Simulation summary

Q: What does Boltzmann equation in r2SCAN+rVV10, with Rb's mass set to 133 give for RbLiZnS2 (I-4m2, #119) (temperature: 300, grain: 50, mass of: Rb, mass: 133.0)?
A: The Tr(κph)/3 at T = 300 K from the phonon Boltzmann equation at the r2SCAN level, with one atomic species assigned a different mass is 3.33 W/mK, the r2SCAN Boltzmann-transport lattice thermal conductivity κl along the best-conducting direction at 300 K after mass substitution on one element is 3.87 W/mK, the minimum over directions of the lattice thermal conductivity κl at 300 K from r2SCAN Boltzmann transport with mass substitution on one element is 2.24 W/mK, the ratio of maximum to minimum directional lattice thermal conductivity at 300 K from the Boltzmann transport equation with r2SCAN and an altered atomic mass for one element is 1.73, the κ_lat (avg., isotopically pure, 300 K, r2SCAN-BTE, mass of one element modified) is 3.40 W/mK and the mean fractional linewidth ⟨Γ/ω⟩ at T = 300 K from the phonon BTE (r2SCAN, one element assigned a different mass) is 1.69 %.

Q: What does Meep, on r2SCAN+rVV10 give for L21 HoCu2In?
A: The WGP extinction ratio at 365 nm is 27.1 dB and the wire-grid polarizer transmittance at 365 nm is 65 %.

Q: What does r2SCAN+rVV10 give for Ag2Te2S (C2/m, #12)?
A: The modulus of rigidity is 8 GPa and the elastic modulus is 23 GPa.

Task: estimate the r2SCAN+rVV10 result for SrIrAs (P213).
Answer: average volume per atom 23.0 Å³ per atom

Task: estimate the HSE06 result for Sn5Se4 (P21/c, #14).
Answer: calculated energy band gap 0.35 eV

Task: estimate the r2SCAN+rVV10 result for Sc2Mg2Zn (I4/mmm, #139).
Answer: modulus of rigidity 33 GPa and elastic modulus 82 GPa

Q: What does r²SCAN give for Mg3Al2Si3O12 (Ia-3d, #230)?
A: The calculated energy band gap is 6.04 eV.
When it is measured, the band gap is 8.7 eV (pyrope, 300 K, normal-incidence specular reflectance).

Task: estimate the Boltzmann equation in r2SCAN, with Ge's mass set to 300 result for cubic Mg2Ge (temperature: 300, grain: 50, mass of: Ge, mass: 300.0).
Answer: wave-like tunneling fraction of the lattice thermal conductivity at 300 K from the Boltzmann transport equation in r2SCAN with the mass of one element altered 3.07 %, Γ_4ph/Γ_total of heat-carrying phonons at 300 K (r2SCAN, BTE, mass of one element changed) 4.8 %, mean free path Λ50 at which the normalized cumulative κ_lat reaches 0.5 (r²SCAN BTE, one element's mass modified, T = 300 K) 33.3 nm, r2SCAN phonon thermal conductivity in the a direction at 300 K from Boltzmann transport theory with one element's mass artificially altered 7.25 W/mK, κL along b at 300 K (r2SCAN, phonon BTE, modified mass for one element) 7.25 W/mK and r²SCAN Boltzmann transport lattice thermal conductivity κ_lat along c at 300 K with an artificial mass for one element 7.25 W/mK

Task: estimate the Boltzmann equation in PET-MAD, on a structure that the potential relaxed and DFT didn't result for Ca2Sn3O8 (C2/m) (temperature: 300).
Answer: MLIP-BTE fraction of phonon thermal conductivity arising from intermode tunneling at 300 K 2.79 %, four-phonon scattering rate normalized to the total rate for heat-carrying phonons at 300 K (BTE with MLP force constants) 2.7 %, MLIP-BTE mean free path Λ50 at 50% thermal conductivity accumulation at 300 K 65.9 nm, κL along a at 300 K (MLIP, BTE) 7.06 W/mK, lattice thermal conductivity κb at 300 K from BTE calculations with an ML potential 11.61 W/mK and lattice thermal conductivity κL in the c direction at 300 K from the phonon BTE with a machine learning interatomic potential 11.60 W/mK

Task: estimate the the Boltzmann equation for a metal (on r2SCAN's electron-phonon coupling, with PBEsol's spin-orbit correction) result for CsPtHg3 (Pm-3m, #221).
Answer: conduction-electron mean free path at 300 K calculated with r2SCAN plus any correction for spin-orbit interaction 10.9 nm, phonon-limited electrical resistivity at 300 K 22.26 μΩ·cm, electrical resistivity of a square nanowire 8 nm wide at 300 K (r2SCAN, with any SOC correction) 35.2 μΩ·cm, Drude relaxation time at 300 K (r2SCAN, with any spin-orbit correction) 9.6 fs, ratio of worst-direction to best-direction resistivity in r2SCAN, after any SOC correction 1.00 and phonon-limited resistivity at 300 K along the most conductive direction (r2SCAN, with any spin-orbit correction) 22.26 μΩ·cm

Q: What does r²SCAN give for Sc3PdGa3 (C2/m, #12)?
A: The middle principal plasma frequency normalised by the highest is 0.63, the planar-surface αs is 44 %, the visible light transmittance of a film 10 nm thick is 34 %, the localized surface plasmon resonance quality factor −ε1/ε2 at 633 nm is 0.19, the R at 633 nm is 52 % and the ΔR between polarizations at 633 nm is 7 points.

Q: What does r²SCAN give for MnAl3 (P63/mmc, #194)?
A: The crystallographic density Dx is 3.67 g/cm³, the energy above the convex hull of competing phases is 136 meV atom⁻¹, the cohesive energy is 3.59 eV per atom and the density of states at the Fermi level is 0.32 per eV per atom.
As measured, MnAl3 (phase not stated) has a density of 3.896 g/cm³ (X-ray).

Q: What does r²SCAN give for MgPd6Tl (Fm-3m)?
A: The modulus of rigidity is 29 GPa and the elastic modulus is 82 GPa.

Task: estimate the r2SCAN+U result for PbCr2SeO8 (Cmmm, #65).
Answer: compression modulus 203 GPa

Q: What does r²SCAN give for Ag3PTe2S2 (Pmn21)?
A: The compression modulus is 43 GPa.

Q: What does r2SCAN+rVV10 give for ZnSnAsP (Cc, #9) (temperature: 300)?
A: The largest principal value of the r2SCAN BTE lattice thermal conductivity tensor at 300 K is 24.99 W/mK, the isotopically pure average lattice thermal conductivity at 300 K (r2SCAN, BTE) is 23.97 W/mK, the fractional four-phonon contribution to the inverse lifetime of heat-carrying phonons at 300 K from Boltzmann transport theory at the r2SCAN level is 10.0 %, the mean free path above which phonons carry half of the heat at 300 K (Boltzmann transport, r²SCAN) is 577.7 nm, the lattice thermal conductivity κa at 300 K from r2SCAN BTE calculations is 23.26 W/mK and the κ_lat,b (300 K, BTE, r2SCAN) is 21.59 W/mK.
In experiments on ZnSnAsP (alloy, I-42d), the thermal conductivity is 2.3 W/(m K) (300 K, flash thermal diffusivity).